Volume: theory against experiment

### DyBi2O4Br (P4/mmm)
| source | value | notes |
|---|---|---|
| PBE | 17.93 Å³/atom | calculated |
| r²SCAN | 17.38 Å³/atom | calculated |
| SevenNet-l3i5 (machine-learned potential) | 17.96 Å³/atom | calculated |
| r2SCAN+rVV10 | 17.11 Å³/atom | calculated |
| measured | 17.17 Å³/atom | diffraction |

### Sr2NdBiO6 (P21/c)
| source | value | notes |
|---|---|---|
| HSE06 | 15.46 Å³/atom | calculated |
| r2SCAN+rVV10 | 15.43 Å³/atom | calculated |
| r²SCAN | 15.59 Å³/atom | calculated |
| measured | 15.40 Å³/atom | diffraction |

### MgZrMo3O12 (Pna21)
| source | value | notes |
|---|---|---|
| HSEsol | 17.75 Å³/atom | calculated |
| r²SCAN | 17.9 Å³/atom | calculated |
| HSE06 | 18.17 Å³/atom | calculated |
| measured | 17.60 Å³/atom | 298 K, diffraction |

### C2N2Se (Pbca)
| source | value | notes |
|---|---|---|
| rVV10 | 18.24 Å³/atom | calculated |
| r2SCAN+D3(BJ) | 18.17 Å³/atom | calculated |
| measured | 18.94 Å³/atom | 200 K, diffraction |
| measured | 20.38 Å³/atom | diffraction |

### RbBiSiS4 (P21/c)
| source | value | notes |
|---|---|---|
| r2SCAN+rVV10 | 26.2 Å³/atom | calculated |
| r²SCAN | 27.29 Å³/atom | calculated |
| measured | 26.63 Å³/atom | 153 K, diffraction |

### LiMgAuSn (F-43m)
| source | value | notes |
|---|---|---|
| optB88-vdW | 18.95 Å³/atom | calculated |
| PBE | 18.86 Å³/atom | calculated |
| SCAN | 17.52 Å³/atom | calculated |
| PBEsol | 17.96 Å³/atom | calculated |
| WC | 18.23 Å³/atom | calculated |
| MACE-MPA-0 (machine-learned potential) | 18.7 Å³/atom | calculated |
| LDA | 17.5 Å³/atom | calculated |
| r²SCAN | 18.23 Å³/atom | calculated |
| measured | 16.89 Å³/atom | diffraction |

### La5CoRe3O16 (P-1)
| source | value | notes |
|---|---|---|
| PBE+U | 13.2 Å³/atom | calculated |
| r2SCAN+U | 12.94 Å³/atom | calculated |
| measured | 12.95 Å³/atom | diffraction |

### NaO4I (I41/a)
| source | value | notes |
|---|---|---|
| PW91 | 15.1 Å³/atom | calculated |
| LDA | 12.81 Å³/atom | calculated |
| r²SCAN | 13.94 Å³/atom | calculated |
| CHGNet 0.3.0 (machine-learned potential) | 14.37 Å³/atom | calculated |
| measured | 14.18 Å³/atom | diffraction |

### Mg3Au (P63/mmc)
| source | value | notes |
|---|---|---|
| r²SCAN | 20.02 Å³/atom | calculated |
| EAM (force field) | 22.72 Å³/atom | calculated |
| PET-MAD-S 1.6 (machine-learned potential) | 18.97 Å³/atom | calculated |
| PET-OMAD-S (machine-learned potential) | 19.84 Å³/atom | calculated |
| PBE | 20.45 Å³/atom | calculated |
| MACE-MPA-0 (machine-learned potential) | 20.43 Å³/atom | calculated |
| PBE+D3(BJ) | 18.33 Å³/atom | calculated |
| PBEsol | 19.86 Å³/atom | calculated |
| measured | 19.72 Å³/atom | diffraction |

### Lu5Ni19B6 (P6/mmm)
| source | value | notes |
|---|---|---|
| PBE | 11.82 Å³/atom | calculated |
| r²SCAN | 11.59 Å³/atom | calculated |
| measured | 12.10 Å³/atom | diffraction |

### NaBaBO3 (C2/m)
| source | value | notes |
|---|---|---|
| HSE06 | 13.57 Å³/atom | calculated |
| PBE | 13.93 Å³/atom | calculated |
| PBE0 | 13.55 Å³/atom | calculated |
| r2SCAN+D3(BJ) | 13.27 Å³/atom | calculated |
| PBEsol | 13.28 Å³/atom | calculated |
| vdW-DF3-opt2 | 13.41 Å³/atom | calculated |
| r²SCAN | 13.48 Å³/atom | calculated |
| SevenNet-0 (machine-learned potential) | 14.1 Å³/atom | calculated |
| measured | 13.52 Å³/atom | 296 K, diffraction |

### PuBr3-type DyCl3
| source | value | notes |
|---|---|---|
| r2SCAN+rVV10 | 23.46 Å³/atom | calculated |
| measured | 23.97 Å³/atom | diffraction |

### Ba3Sn2P4 (P21/c)
| source | value | notes |
|---|---|---|
| r2SCAN+rVV10 | 30.83 Å³/atom | calculated |
| r²SCAN | 31.36 Å³/atom | calculated |
| measured | 30.63 Å³/atom | diffraction |

### BaLu2Te4 (Pnma)
| source | value | notes |
|---|---|---|
| r2SCAN+rVV10 | 33.9 Å³/atom | calculated |
| PBEsol | 32.97 Å³/atom | calculated |
| HSEsol | 33.39 Å³/atom | calculated |
| r²SCAN | 34.55 Å³/atom | calculated |
| measured | 33.78 Å³/atom | 293 K, diffraction |

### SbCl5 (P21/c)
| source | value | notes |
|---|---|---|
| rVV10 | 26.98 Å³/atom | calculated |
| PET-MAD-S 1.6+D3(BJ) (machine-learned potential) | 27.18 Å³/atom | calculated |
| r2SCAN+rVV10 | 26.93 Å³/atom | calculated |
| r2SCAN+D3(BJ) | 27.4 Å³/atom | calculated |
| LDA | 24.79 Å³/atom | calculated |
| HSE06+D3 | 30.02 Å³/atom | calculated |
| r2SCAN+D4 | 27.75 Å³/atom | calculated |
| measured | 27.27 Å³/atom | diffraction |

### CsAlCl4 (Pnma)
| source | value | notes |
|---|---|---|
| HSE06 | 34.63 Å³/atom | calculated |
| r2SCAN+rVV10 | 31.05 Å³/atom | calculated |
| r²SCAN | 32.78 Å³/atom | calculated |
| PBEsol | 32.06 Å³/atom | calculated |
| PET-OMat-S (machine-learned potential) | 35.41 Å³/atom | calculated |
| measured | 32.35 Å³/atom | diffraction |